Q: What does rMGGAC give for BaYS2F (P4/mmm)?
A: The effective mass of electrons is 0.40 m_0.

Q: What does PBEsol give for Co3NiCu2Sn2 (Fmmm)?
A: The D(E) averaged from about 0.4 eV below to about 0.4 eV above E_F is 1.036 states/eV per atom, the electron spin polarization in an energy window around E_F is -36.36 %, the VRH shear modulus G is 73.67 GPa, the VRH-averaged elastic modulus E is 194.5 GPa, the highest Gamma-point phonon wavenumber of the calculated cell is 274.1 cm⁻¹ and the largest atomic spin magnetic moment is 0.649 μB.

Task: estimate the r2SCAN result for V2MoO8 (Cmm2) (+2% strain along [100], no Poisson relaxation).
Answer: E(ε) − E(0) 4.583 meV/atom and longitudinal stress in uniaxial tension (+) or compression (−) 5.564 GPa

Q: What does SevenNet-l3i5+D3(BJ) (machine-learned potential) give for KMgZnBO3Cl2 (R3)?
A: The cell volume per atom is 20.9 Å3/atom.

Q: What does PBEsol give for In3GaP3As (Cm) (-1.2% biaxial strain in the (001) plane)?
A: The E(ε) − E(0) is 2.527 meV/atom and the mean biaxial stress (tension positive) is -1.384 GPa.

Q: What does r2SCAN give for GdScO3 (Pnma) (ε_[100] = +1%, uniaxial)?
A: The cell volume per atom is 12.6 Å3/atom.
In experiments on unstrained GdScO3 (Pnma), the volume is 12.47 Å³/atom (diffraction).

Task: estimate the PBEsol result for Be2CdZn2S5 (R3m) (+3% isotropic strain within the (11-20) plane).
Answer: lowest zone-center optical phonon frequency (negative if imaginary) 44.59 cm⁻¹

Task: estimate the PBEsol result for MgPtZnIn (F-43m).
Answer: cell volume per atom 16.9 Å3/atom

Q: What does r2SCAN give for Sc3AlSi2 (Immm) (+2.25% shear strain between [100] and [010])?
A: The lowest zone-center optical phonon frequency (negative if imaginary) is 153.3 cm⁻¹.

Q: What does LDA give for Al2GeTe (I-42d)?
A: The lowest zone-center optical phonon frequency (negative if imaginary) is 66.68 cm⁻¹.

Task: estimate the PBEsol result for Sr5Mg (P-62m).
Answer: enthalpy of formation 0.03 eV atom⁻¹

Task: estimate the r²SCAN+D3(BJ) result for gamma-TaNO.
Answer: cell volume per atom 13.4 Å3/atom
Experiment gives it a volume of 13.51 Å³/atom (diffraction).